{"compound": "BaMg2InGa", "space_group": "I4mm", "method": "DFT (r2SCAN)", "electrical resistivity at 300 K [μΩ-cm]": 18}
{"compound": "La3CuN3", "space_group": "P4/mmm", "method": "DFT (r2SCAN)", "electrical resistivity at 300 K [μΩ-cm]": 27}
{"compound": "Ba2Au3", "space_group": "R-3m, rhombohedral", "method": "DFT (r2SCAN)", "electrical resistivity at 300 K [μΩ-cm]": 34}
{"compound": "Ca4ZnIn", "space_group": "P4/mmm, tetragonal", "method": "DFT (PBEsol)", "electrical resistivity at 300 K [μΩ-cm]": 32}
{"compound": "CaCuC2", "space_group": "Amm2", "method": "DFT (PBEsol)", "electrical resistivity at 300 K [μΩ-cm]": 41}
{"compound": "TiP-type ZrAs", "space_group": "P63/mmc", "system": "+1.8% shear strain between [11-20] and [0001]", "measured": "unstrained ZrAs (P63/mmc): resistivity 393 μΩ cm (powder, 300 K, four-lead)", "method": "DFT (PBEsol)", "electrical resistivity at 300 K [μΩ-cm]": 31}
{"compound": "CoNiCuAl3", "space_group": "P3m1, trigonal", "system": "ε_biax = -0.8% in the (11-20) plane", "method": "DFT (PBEsol)", "electrical resistivity at 300 K [μΩ-cm]": 9}
{"compound": "NbIr5Al4", "space_group": "P4/mmm, tetragonal", "method": "DFT (PBEsol)", "electrical resistivity at 300 K [μΩ-cm]": 5}
{"compound": "Ba2SrZn", "space_group": "P4/mmm", "method": "DFT (PBEsol)", "electrical resistivity at 300 K [μΩ-cm]": 56}
{"compound": "Zr3Si5", "space_group": "P-62m, hexagonal", "method": "DFT (PBEsol)", "electrical resistivity at 300 K [μΩ-cm]": 50}
{"compound": "CaPdCuGe2", "space_group": "I-4m2, tetragonal", "method": "DFT (PBEsol)", "electrical resistivity at 300 K [μΩ-cm]": 20}
{"compound": "IrSn2", "space_group": "Fm-3m", "method": "DFT (PBEsol)", "electrical resistivity at 300 K [μΩ-cm]": 16}
{"compound": "IrPdGeSi", "space_group": "Pmn21, orthorhombic", "method": "DFT (r2SCAN)", "electrical resistivity at 300 K [μΩ-cm]": 36}
{"compound": "MgTiCuIn", "space_group": "P4mm, tetragonal", "method": "DFT (r2SCAN)", "electrical resistivity at 300 K [μΩ-cm]": 42}
{"compound": "TiMoZn4", "space_group": "P4/mmm, tetragonal", "method": "DFT (r2SCAN)", "electrical resistivity at 300 K [μΩ-cm]": 16}
{"compound": "Ta5W2", "space_group": "R-3m, rhombohedral", "method": "DFT (PBEsol)", "electrical resistivity at 300 K [μΩ-cm]": 12}